CdGeAs$_2$ (space group Amm2) / PBEsol / D(E) averaged from about 0.4 eV below to about 0.4 eV above E$_F$ 0.277 states/eV per atom
MnFeCo3Ni3 (space group P4mm), +3.6% biaxial strain in the (001) plane, other dimensions held / PET-OMat-S (machine-learned potential) / total energy per atom referenced to zero strain 29.91 meV atom⁻¹ / average in-plane normal stress (+ tensile, − compressive) 11.38 GPa
MnGeBr$_4$ (space group C2/m), lattice parameters set to MnGeCl$_4$ values / r²SCANh / net spin moment 0.83 Bohr magnetons per atom
Mn-Pt compound MnPt$_7$ (space group Cmmm), +1.5% biaxial strain in (001), no Poisson relaxation / PBEsol / net spin moment 0.55 Bohr magnetons per atom
La-Co-Zn compound LaCoZn$_6$ (space group P4/mmm) / HSE03 (remark: not the ground state) / D(E) averaged from about 0.2 eV below to about 0.2 eV above E$_F$ 0.445 states/eV per atom / spin polarization around the Fermi energy -4.96 % / maximum local spin moment 2.021 μB
hexagonal WO$_3$ (space group P6/mmm), +2% biaxial strain in (11$\bar{2}$0), no Poisson relaxation / LAK / electron effective mass 0.31 mₑ; vs experiment: unstrained WO3 (P21/c): electron mass 0.9 m_e (298 K, approximate value)
In2AlGaSe6 (space group R3m) / rev-vdW-DF2 / reciprocal of the direction-averaged inverse hole effective mass 0.691 mₑ
indium strontium arsenide In$_4$SrAs$_2$ (space group R$\bar{3}$m), lattice parameters set to Li$_4$SrAs$_2$ values / HSE06 / calculated VBM–CBM gap 0.00 eV
calcium lead telluride CaPb$_2$Te$_3$ (space group P$\bar{3}$m1) / r²SCAN / reciprocal of the direction-averaged inverse hole effective mass 0.210 mₑ / isotropic shear modulus μ (Hill approximation) 24.87 GPa / VRH Young's modulus 62.18 GPa / elastic stiffness constant C$_{11}$ 72.02 GPa / elastic stiffness constant C$_{12}$ 20.48 GPa
ZrTi2VC4 (space group C2/m), -3.6% biaxial strain in the (001) plane, other dimensions held / LDA / total energy per atom referenced to zero strain 62.98 meV atom⁻¹ / average in-plane normal stress (+ tensile, − compressive) -30.05 GPa
Pb$_2$Sn$_2$SeS$_3$ (space group Cmmm), -0.5% uniaxial deformation along [001] / HSE06 / volume 26.1 Å³/atom
Ge2N2O (space group Imm2), +2% biaxial strain in the (100) plane / MACE-MPA-0 (machine-learned potential) / volume 14.6 Å³/atom; vs experiment: unstrained Ge2N2O (Cmc21): volume 13.68 Å³/atom (diffraction)
C$_4$H$_5$BrN$_2$O (space group P$\bar{1}$), at 3 GPa / rVV10 (remark: without LO-TO splitting) / highest Γ-point phonon frequency 3504 1/cm
ZrSn$_2$S$_4$Se$_2$ (space group C2/m) / HSE06+D3 / calculated VBM–CBM gap 1.16 eV
manganese iron rhodium silicide Mn$_4$Fe$_7$RhSi$_4$ (space group P$\bar{4}$3m) / LDA (remark: doubtful: it includes the strain energy of another functional's geometry) / formation energy from the elements -0.41 eV/atom
iridium boride IrB (space group Cmcm), +3% biaxial strain in (010), no Poisson relaxation / MACE-MPA-0 (machine-learned potential) / total energy per atom referenced to zero strain 40.00 meV atom⁻¹ / average in-plane normal stress (+ tensile, − compressive) 17.85 GPa
Co-Cu-Al compound Co$_4$Cu$_3$Al (space group Cm) / EAM (force field) / isotropic shear modulus μ (Hill approximation) 43.22 GPa / VRH Young's modulus 114.7 GPa / ν$_H$ 0.326 / polycrystalline longitudinal sound velocity 4.620 km s⁻¹ / transverse acoustic velocity v$_T$ in polycrystalline form 2.346 km s⁻¹ / θ$_D$ from the mean sound velocity 342.1 K
Ba$_2$Sr$_4$N$_3$H$_3$ (space group C2/m), +1.5% biaxial strain in (010), no Poisson relaxation / r²SCAN+rVV10 (remark: doubtful) / reciprocal of the direction-averaged inverse hole effective mass 2.026 mₑ
Ba$_2$AuO$_2$Br (space group R$\bar{3}$m) / PBEsol (remark: without LO-TO splitting) / highest Γ-point phonon frequency 584 1/cm
SiSe$_2$ (space group P6$_3$/mmc) / LDA / volume 19.8 Å³/atom; vs experiment: SiSe2 (Ibam): volume 28.25 Å³/atom (diffraction)
MoWCoNi$_2$Si$_4$ (space group C2), at 4 GPa / PBEsol / D(E) averaged from about 0.4 eV below to about 0.4 eV above E$_F$ 0.507 states/eV per atom
Mn$_4$C$_3$O (space group Cmmm) / r²SCAN / mass density 6.169 g/cc / average nearest-neighbor distance ⟨d$_{NN}$⟩ 2.057 Å / lattice parameter a 5.924 Å / unit-cell parameter b 8.412 Å / cell length c 2.936 Å / mean bond length between the Mn site and its 6 nearest neighbours 2.092 Å
Cu$_2$SO$_4$ (space group P2/c) / rev-vdW-DF2 / volume 13.0 Å³/atom
calcium niobium oxide Ca$_2$NbO$_4$ (space group I4/mmm) / SCAN+rVV10 / volume 13.4 Å³/atom
WNi7 (space group Fm-3m) / PBEsol / D(E) averaged from about 0.2 eV below to about 0.2 eV above E$_F$ 1.138 states/eV per atom
C3H9Br2IO (space group C2/c) / BEEF-vdW (remark: doubtful: it includes the strain energy of another functional's geometry) / formation energy from the elements -0.27 eV/atom
CsRb2PO4 (space group I-42m) / HSE06 / volume 20.9 Å³/atom
Hf3Zr3FeBi2 (space group P-62m) / PBEsol / volume 21.1 Å³/atom
Ba$_6$SiGeO$_2$ (space group I$\bar{4}$2m), +1.5% uniaxial deformation along [110] / HSE12s / calculated VBM–CBM gap 0.24 eV
Pb2NbN3 (space group C2/c) / HSE03 / calculated smallest direct gap 1.923 eV
hafnium titanium sulfide Hf$_3$TiS$_8$, ultrathin sheet, -3% equibiaxial in-plane strain / r²SCAN / E$_{vac}$ − E$_{VBM}$ 6.30 eV
CSe$_2$ (space group Pa$\bar{3}$), at 2 GPa / r²SCAN+rVV10 / volume 25.2 Å³/atom